First-principles data

According to DFT (PBEsol), monoclinic CoSb$_{2}$ (space group P2$_{1}$/c) (-1.2% uniaxial deformation along [100]) has an atomic volume of 19 Å³/atom.

According to DFT (PBE), AgLu$_{2}$Ge$_{2}$ (space group P4/mbm) has an E$_{form}$ of -0.6 eV atom⁻¹.

According to PET-OMat-S (machine-learned potential), Sr3SeTe2 (space group P-6m2) has a bulk modulus B of 34 GPa.

According to optB88-vdW, wurtzite CdSe (+1.5% uniaxial deformation along [0001]) has a calculated E$_{g}$^dir of 0.493 eV. Experimentally, unstrained CdSe (hexagonal, P63mc) has a band gap of 1.7 eV.

According to MACE-MPA-0 (machine-learned potential), ordered W$_{0.5}$Mo$_{0.5}$O$_{3}$ (space group Pmma) (remark: without LO-TO splitting) has a maximum zone-center phonon frequency (no LO-TO splitting) of 960 cm^-1.

At the DFT (r2SCAN) level, ordered Hf$_{0.5}$Ti$_{0.5}$SiO$_{4}$ (space group Pmmm) (-4.5% biaxial strain parallel to (010), zero out-of-plane strain) shows a calculated band gap of 1.9 eV.

According to DFT (PBE), Cs$_{2}$PdC$_{2}$ (space group P$\bar{3}$m1) (pressurized to 1 GPa) has an atomic volume of 29 Å³/atom. When Cs2PdC2 (P-3m1) at ambient pressure is measured, the volume is 29.02 Å³/atom (diffraction).

According to MACE-MPA-0 (machine-learned potential), Sr2RuTiO6 (space group I4/m) (remark: without LO-TO splitting) has a maximum zone-center phonon frequency (no LO-TO splitting) of 697 cm^-1.

According to DFT-LDA, post-perovskite CaIrO$_{3}$ (remark: doubtful) has a net magnetization of 0.0 Bohr magnetons per atom. As measured, it has a saturation moment per atom of 0.008 μB (polycrystal, 5 K, SQUID magnetometry).

At the DFT (PBEsol) level, SnSi3C4 (space group Amm2) (-0.8% uniaxial strain along [100]) shows an average electron effective mass of 0.29 mₑ.

According to DFT (PBE), Sc$_{4}$InAlN$_{6}$ (space group C2/m) has a bulk modulus B of 196 GPa.

At the GFN1-xTB (tight binding) level, W3ReS8 (space group P-6m2) (remark: doubtful: it relaxed to a cell whose proportions differ from the given one's by over 8%) shows an electronic DOS in a window of about ±0.4 eV centered on the Fermi energy of 0.194 states/eV per atom.

At the DFT (PBE) level, nantokite (CuCl) (+1.5% uniaxial deformation along [110]) shows a volumetric mass density of 4.104 g cm⁻³, an average nearest-neighbor distance of 2.349 Å, a shortest Cl–neighbor distance in the first coordination shell of 2.349 Å, a distance from Cl to its farthest first-shell neighbor of 2.356 Å and a mean ε$_{trans}$ of -0.593 %. Experimentally, unstrained CuCl (cubic, F-43m) has a density of 4.14 g/cm³ (298 K).

At the r²SCAN+D3(BJ) level, spinel Y$_{2}$CdS$_{4}$ (space group Fd$\bar{3}$m) shows a one-third of the trace of the high-frequency dielectric tensor of 5.519, an orientationally averaged refractive index in the long-wavelength limit of 2.349 and a birefringence (n$_{e}$ − n$_{o}$) of 0.000.

At the PET-OMAD-S (machine-learned potential) level, TiO$_{2}$ (space group Pnma) shows an atomic volume of 17 Å³/atom. In the lab, TiO2 (P42/mnm) shows a volume of 10.39 Å³/atom (300 K, diffraction).

According to DFT-LDA, ordered Mg$_{0.2}$Zn$_{0.8}$O (space group R3m) ((0001) in-plane biaxial strain of +1%) has a calculated E$_{g}$^dir of 0.867 eV. Experimentally, Mg0.2Zn0.8O (alloy, Fm-3m) has a smallest direct gap of 4.73 eV (film, abstract says band gap).

According to DFT (r2SCAN), TaW$_{3}$GeSi$_{7}$ (space group Cm) (+4.5% uniaxial deformation along [010]) has a lattice constant a of 8.509 Å, a b-axis length of 3.379 Å, a cell length c of 12.42 Å, a volumetric mass density of 9.764 g cm⁻³, an average nearest-neighbor distance of 2.610 Å and a shortest Si–neighbor distance in the first coordination shell of 2.581 Å.

At the DFT (PBEsol) level, ordered Ba$_{0.5}$Ca$_{0.5}$TiO$_{3}$ (space group P4/mmm) (+2.25% uniaxial deformation along [100]) shows an atomic volume of 12 Å³/atom.

According to DFT-LDA, ScIn$_{2}$P$_{2}$Sb (space group P$\bar{6}$m2) has an atomic volume of 28 Å³/atom.

According to DFT (PBE), GeSi2O6 (space group C222) (+0.5% biaxial strain in the (001) plane) has a ΔE vs. the undeformed cell of 0.246 meV per atom and a mean in-plane normal stress in the tension-positive convention of 0.534 GPa.

According to DFT (PBEsol), YSc$_{2}$GaN$_{4}$ (space group C2/m) (-2.4% uniaxial deformation along [001]) has a ΔE vs. the undeformed cell of 6.308 meV per atom and a uniaxial stress σ (positive in tension) of -7.521 GPa.

At the DFT (r2SCAN) level, Nb$_{3}$WO$_{8}$ (space group C2/m) shows an electronic DOS in a window of about ±0.4 eV centered on the Fermi energy of 0.426 states/eV per atom.

According to optB88-vdW, Th$_{2}$Ge (space group I4/mcm) has an electronic DOS in a window of about ±0.2 eV centered on the Fermi energy of 0.719 states/eV per atom.

At the PET-OMat-S (machine-learned potential) level, ordered Ga$_{2.5}$Al$_{2.5}$C$_{3}$N (space group P3m1) (applied [11$\bar{2}$0]–[1$\bar{1}$00] shear of +1.8%) shows a ΔE vs. the undeformed cell of 1.215 meV per atom and a stress in shear of 1.795 GPa.

At the DFT (PBEsol) level, half-Heusler TiCoAs (space group F-43m) (+4.5% shear strain between [001] and [110]) shows a lowest ω$_{opt}$(Γ) (< 0 if imaginary) of 249.2 cm^-1.

At the PBE0 level, Sn3GeO8 (space group I-42m) (at 15 GPa) shows a calculated band gap of 4.1 eV.

According to DFT (PBE), Co$_{2}$NiSi$_{6}$ (space group P$\bar{3}$m1) (-2.4% uniaxial deformation along [0001]) has a lattice constant a of 3.824 Å, a cell length c of 9.144 Å, a volumetric mass density of 4.948 g cm⁻³, an average nearest-neighbor distance of 2.290 Å, a shortest Si–neighbor distance in the first coordination shell of 2.262 Å and a distance from Si to its farthest first-shell neighbor of 2.715 Å.

According to GW (G0W0 from PBEsol), MgAl$_{2}$SiO$_{6}$ (space group P$\bar{3}$m1) ((0001) in-plane biaxial strain of +1.5%) has a calculated band gap of 3.5 eV.

According to DFT (PBEsol), Ag2AlInTe4 (space group I-4) has an E$_{form}$ of -0.3 eV atom⁻¹.

At the rigid-ion Morse (force field) level, SrTiO$_{3}$ (space group R3m) (remark: doubtful) shows an aggregate compressional wave velocity V$_{P}$ of 7.675 km/s, a polycrystalline transverse sound velocity of 4.367 km/s and a Debye temperature derived from elastic moduli of 630.0 K. Experiment gives SrTiO3 (Pm-3m) a Debye temperature of 490 K. Experiment gives SrTiO3 (perovskite structure, Pm-3m) a longitudinal speed of sound of 8.03 km/s (polycrystal). Experiment gives SrTiO3 (perovskite, Pm-3m) a transverse speed of sound of 4.77 km/s (isotropic aggregate).

According to DFT (PBEsol), SrC2N2Se2 (space group C2/c) (remark: doubtful) has an average electron effective mass of 1.49 mₑ.

According to hybrid DFT (HSE06), a freestanding sheet of MnNiCl$_{4}$ has a largest local magnetic moment (spin contribution) of 4.448 μB.